{"formula": "GaAlBSb3", "sg": "Cm, monoclinic", "xc": "r²SCAN", "calculated smallest direct gap [eV]": 0.593}
{"formula": "In2O3", "sg": "Pbcn", "case": "+2.4% shear strain between [001] and [010]", "xc": "HSE06@PBE", "calculated smallest direct gap [eV]": 2.397, "observed": "unstrained In2O3 (cubic bixbyite, Ia-3): band gap = 2.7 eV (single crystal, photoemission)"}
{"formula": "Tl2NbO3F", "sg": "I4mm, tetragonal", "case": "-1.5% uniaxial deformation along [100]", "xc": "M06-2X", "calculated smallest direct gap [eV]": 6.433}
{"formula": "stannite Cu2CdSnTe4", "xc": "HSEsol", "calculated smallest direct gap [eV]": 0.579}
{"formula": "Ca2LaNaSe4", "sg": "Cmmm, orthorhombic", "xc": "HSE12s", "calculated smallest direct gap [eV]": 2.904}
{"formula": "Hf2SSe3", "sg": "P3m1", "xc": "HSE", "calculated smallest direct gap [eV]": 2.032, "observed": "Hf2SSe3 (alloy, P-3m1): band gap = 1.35 eV (300 K, optical absorption edge)"}
{"formula": "Pb2SnHf3O9", "sg": "Cmmm, orthorhombic", "xc": "r²SCAN", "calculated smallest direct gap [eV]": 2.588}
{"formula": "GeSc4Se7", "sg": "P-3m1", "case": "+2.25% uniaxial strain along [11-20]", "xc": "r2SCAN+rVV10", "calculated smallest direct gap [eV]": 1.525}
{"formula": "Tl2GeSe3", "sg": "P-1, triclinic", "case": "+1.5% equibiaxial strain in (001)", "xc": "TPSSh", "calculated smallest direct gap [eV]": 1.978, "observed": "unstrained Tl2GeSe3 (triclinic, P-1): band gap = 1.7 eV"}
{"formula": "C20H20S2", "sg": "P-1", "xc": "SCC-DFTB+LJ (tight binding)", "calculated smallest direct gap [eV]": 2.703}
{"formula": "Ba2TiSnO6", "sg": "Fm-3m, cubic", "case": "biaxially strained by -2.25% in the (001) plane, cell otherwise fixed", "xc": "GGA-PBEsol", "calculated smallest direct gap [eV]": 3.313}
{"formula": "F", "sg": "Fmmm, orthorhombic", "case": "under 2 GPa", "xc": "HSE06+D3", "calculated smallest direct gap [eV]": 5.628, "hole mass (harmonic mean over directions) [m_e]": 3.148}
{"formula": "BiF4", "sg": "P1, triclinic", "xc": "CAM-B3LYP", "calculated smallest direct gap [eV]": 5.572}
{"formula": "Cs6O2ClBr", "sg": "Cmmm, orthorhombic", "xc": "v2-sregTM", "calculated smallest direct gap [eV]": 0.705}
{"formula": "MgPbSnS3", "sg": "P3m1, trigonal", "xc": "PBE0", "calculated smallest direct gap [eV]": 1.541}
{"formula": "MgHg2ZnTe4", "sg": "P-4m2", "xc": "DFT-LDA", "calculated smallest direct gap [eV]": 0.185}
{"formula": "cubic Cs2AgBiCl6", "case": "biaxially strained by -2.25% in the (001) plane, cell otherwise fixed", "xc": "DSH", "calculated smallest direct gap [eV]": 4.880}
{"formula": "GaAl7P2As6", "sg": "Pm, monoclinic", "case": "-2% equibiaxial strain in (100)", "xc": "HSE", "calculated smallest direct gap [eV]": 2.137, "energy relative to the unstrained cell [meV/atom]": 8.739, "mean in-plane stress, positive in tension [GPa]": -3.072}
{"formula": "InBiTa2O8", "sg": "I-4, tetragonal", "xc": "HSE", "calculated smallest direct gap [eV]": 4.378, "hole mass (harmonic mean over directions) [m_e]": 1.572}
{"formula": "In3Al2B3P8", "sg": "P222, orthorhombic", "case": "-1% equibiaxial strain in (010)", "xc": "GGA-PBEsol", "calculated smallest direct gap [eV]": 0.334}
{"formula": "Ge2H12B2N2", "sg": "P21/c, monoclinic", "xc": "LC-ωPBE", "calculated smallest direct gap [eV]": 10.40}
{"formula": "MgSc2SnO6", "sg": "P-3m1", "xc": "DFT-LDA", "calculated smallest direct gap [eV]": 0.935}
{"formula": "Ru2As3P", "sg": "Pm", "xc": "HSE12", "calculated smallest direct gap [eV]": 1.798, "median energy of the optical transitions [eV]": 4.740}
{"formula": "Föppl-structure LiO", "case": "-3% equibiaxial strain in (10-10)", "xc": "GW (G0W0@HSE06)", "calculated smallest direct gap [eV]": 6.974, "observed": "unstrained LiO (P63/mmc): optical gap = 3.0 eV (powder, 295 K, UV/Vis diffuse reflectance)"}